According to LDA, the (101) surface plane of C16 FeZr₂ (4.2 Å thick layer) (remark: doubtful: it includes the strain energy of another functional's geometry) has a γ_surf of 1.99 J/m².

According to AM05, MgCuSn in F-43m has a D(E) averaged from about 0.4 eV below to about 0.4 eV above EF of 0.326 states/eV per atom.

According to PBE0@PBE, a sheet of indium monotelluride (InTe) in R3m (1L) has a computed direct gap Eg,dir of 2.930 eV. Measurements on InTe (P63/mmc) find a band gap of 2.1 eV (film, 1 layer, scanning tunnelling spectroscopy).

At the PBE+D3(BJ) level, the (111) surface plane of germanium (Ge) (16.4 Å film with H-terminated surfaces) shows an electron affinity χ of 4.07 eV.

At the revPBE level, the (11-20) surface of In2GaTe2Se in P3m1 (6.3 Å film) shows a D(E) averaged from about 0.2 eV below to about 0.2 eV above EF of 0.168 states/eV per atom.

According to PET-OMat-S (machine-learned potential), the (110) surface of β-Y2Si2O7 in C2/m (5.4 Å film) has a γ_surf of 1.01 J/m².

At the GGA-PBE level, lanthanum copper oxytelluride (LaCuOTe) in P4/nmm shows a computed direct gap Eg,dir of 1.230 eV. As measured, it has a band gap of 2.31 eV (298 K, bulk sample).

At the GGA-PBE level, GaLaBaO₄ in I4mm shows a lattice parameter a of 3.971 Å, a c-axis lattice parameter of 12.99 Å, a mass density of 6.642 g/cm3, a mean NN distance of 2.182 Å and a shortest interatomic distance of 1.989 Å.